Computed values

Formula; Symmetry; Case; measured; Functional; Remark; Result
HfVSe4; P2/m; -; -; vdW-DF2; -; heat of formation -1.0 eV per atom
In3Sn; I4/mmm; -; -; PBEsol; -; calculated band gap 0.0 eV
PdO2 (palladium dioxide); R-3m, rhombohedral; -; -; r2SCAN+rVV10; -; calculated band gap 1.3 eV
CsKTe; F-43m; -; -; PBEsol; -; average volume per atom 51 Å³ per atom
B2PSb; R3m; at 8 GPa; -; PBEsol; -; average volume per atom 14 Å³ per atom
Mg3BN3 (magnesium boron nitride); P63/mmc, hexagonal; (0001)-plane biaxial strain: -1.5%; -; r2SCANh; -; "calculated minimum direct band gap 2.695 eV; total energy per atom referenced to zero strain 4.167 meV per atom; mean biaxial stress (tension positive) -3.720 GPa"
MnNi3S4; P-43m; -1.5% biaxial strain in the (110) plane; -; r²SCAN; -; average volume per atom 16 Å³ per atom
LiIBr2; P63/mmc, hexagonal; -1% uniaxial strain parallel to [1-100]; -; PBEsol; without LO-TO splitting; ω_max(Γ) 260 cm⁻¹
MoNiAl2; Fm-3m; +1% biaxial strain in the (001) plane; -; PBEsol; -; electron-phonon resistivity at 300 K 32 uOhm cm
LT-TiPtGe; -; (110)-plane biaxial strain: -3%; -; r²SCAN; -; "total energy per atom referenced to zero strain 31.74 meV per atom; mean biaxial stress (tension positive) -10.00 GPa"
ordered W0.5Mo0.5SiC2; P3m1, trigonal; -; -; PBEsol; -; lowest zone-centre optic mode frequency (negative when imaginary) 71.93 cm⁻¹
CuHg2AlSe3S; Cm, monoclinic; -; -; LDA; doubtful: the gap is so narrow that the bands may be crossed or inverted; calculated band gap 0.0 eV
LiLa2AuO2Te2; P-4m2, tetragonal; (001)-plane biaxial strain: +1.5%; -; r²SCAN; -; "lattice constant a 4.303 Å; c-axis length 9.522 Å; crystallographic density D_x 7.241 g/cm³; average distance from each atom to its closest neighbor 2.617 Å; smallest first-neighbour distance of tellurium 2.805 Å; distance from Te to its farthest first-shell neighbor 2.805 Å"
In2BNP2; Cm, monoclinic; -; -; PBEsol; -; "crystallographic density D_x 5.218 g/cm³; average distance from each atom to its closest neighbor 1.922 Å; lattice constant a 11.80 Å; b lattice parameter 3.560 Å; c-axis length 5.278 Å; β (conventional cell) 114.8 °"
InAl3SbAs3; P3m1; +1.5% biaxial strain in the (10-10) plane; -; N12; -; "total energy per atom referenced to zero strain 4.359 meV per atom; mean biaxial stress (tension positive) 1.870 GPa"
InGa4P2Sb3; R3m; at 4 GPa; -; LDA; -; electronic density of states near the Fermi level (within about 0.2 eV) 0.031 states/eV per atom
HfZr2Ti3N6; C2/m, monoclinic; -; -; PET-OMat-S (machine-learned potential); -; heat of formation -1.8 eV per atom
scheelite-type lutetium orthovanadate; I41/a, tetragonal; -; LuVO4 (zircon-type, I41/amd): density 6.266 g/cm³ (single crystal, 296 K, X-ray density, single-crystal X-ray diffraction); r²SCAN; -; "crystallographic density D_x 7.047 g/cm³; average distance from each atom to its closest neighbor 1.825 Å; lattice constant a 4.983 Å; c-axis length 11.01 Å; mean distance between the lutetium site and the 8 closest atoms 2.324 Å"
YSc2AlN4; Cmmm, orthorhombic; -; -; PBEsol on HSE06 bands with spin–orbit coupling; doubtful; "orientation-averaged electron mobility at 300 K 675.2 cm² V⁻¹ s⁻¹; average electron mobility in the strained plane at 300 K 627.9 cm² V⁻¹ s⁻¹; cross-plane electron mobility (normal to the strained plane, 300 K) 769.7 cm² V⁻¹ s⁻¹; hole mobility μ_h at 300 K (averaged over directions) 357.9 cm² V⁻¹ s⁻¹; μ_h (strain-plane average, 300 K) 428.3 cm² V⁻¹ s⁻¹; mobility of holes along the normal to the strained plane at T = 300 K 217.2 cm² V⁻¹ s⁻¹"
TiGa; P4/mmm, tetragonal; -; -; LDA; doubtful; electronic density of states near the Fermi level (within about 0.2 eV) 0.875 states/eV per atom
Cd2AsI; I-42d, tetragonal; -; -; CAM-B3LYP; -; average volume per atom 35 Å³ per atom
LaAuS2; Pnnm; -; -; PBEsol; -; calculated minimum direct band gap 1.438 eV
zinc-blende SiGe; F-43m; -; -; SOGGA11; -; average volume per atom 21 Å³ per atom
LuWN3; P21/m, monoclinic; -; -; PBEsol; doubtful; low-frequency dielectric constant 20
Rb2Li2SiO4; C2/m, monoclinic; -; -; r²SCAN; -; average volume per atom 12 Å³ per atom
RbK2TeF; P4/mmm; -; -; PBEsol; -; average volume per atom 30 Å³ per atom
La3Bi2S; Immm, orthorhombic; -; -; PET-OMAD-S (machine-learned potential); -; average volume per atom 32 Å³ per atom
La2Te2S; R-3m, rhombohedral; -; -; vdW-DF-C09; -; average volume per atom 33 Å³ per atom
N; P-1; -; N2 (Pa-3): optical gap 8.5 eV (film, 6 K, VUV absorption); rVV10; -; calculated band gap 6.4 eV
RbCl2; I4/mmm; -; -; PET-OMAD-S (machine-learned potential); -; average volume per atom 33 Å³ per atom
ordered NaBr0.25Cl0.75; Amm2, orthorhombic; -; -; PBEsol; -; effective mass of electrons 0.47 m_e
GaAl2N3; I4/mmm, tetragonal; (001)-plane biaxial strain: +0.8%; -; LDA; -; average volume per atom 9 Å³ per atom